{"compound": "H₄B₂O₄", "space_group": "P2₁/c, no. 14", "method": "PBE+D3", "E_form [eV per atom]": -1.39, "measured": "H4B2O4 (phase not stated): formation enthalpy -1410 kJ/mol, or -1.461 eV/atom (single crystal, 298.15 K, solution reaction calorimetry)"}
{"compound": "Be₃Al₂Si₆O₁₈ beryl", "method": "BLYP", "C33 [GPa]": 261, "C44 [GPa]": 60.7, "C66 [GPa]": 83.2, "measured": "C33 265 GPa (beryl, single crystal, 298 K, sea-green natural crystal), C44 67.7 GPa (beryl), C66 97.25 GPa (beryl)"}
{"compound": "K₂Ce(PO₄)₂", "space_group": "I4₁/amd, no. 141", "method": "SCAN", "unit-cell parameter a [Å]": 6.837, "cell length c [Å]": 17.671, "measured": "a = 7.032, c = 16.68 Å (diffraction)"}
{"compound": "h-YInO₃", "method": "DFT (PBEsol)", "low-frequency dielectric constant": 13.3, "measured": "static permittivity 10 (hexagonal, 298 K, impedance analysis)"}
{"compound": "TaCl4", "space_group": "C2/m", "method": "LAK", "E_form [eV per atom]": -1.66, "measured": "formation enthalpy -705 kJ/mol (monoclinic, 298 K)"}
{"compound": "FeTe₂O₅Br", "space_group": "P2₁/c, no. 14", "method": "r2SCAN+U+rVV10", "theoretical band gap Eg [eV]": 2.14}
{"compound": "BN", "space_group": "F-43m, no. 216", "method": "r2SCAN+D3", "volume [Å3/atom]": 5.8, "measured": "volume 5.91 Å³/atom (diffraction)"}
{"compound": "Rb(H2SeO3)(HSeO3)", "space_group": "P212121", "method": "BEEF-vdW", "E_form [eV per atom]": -1.02}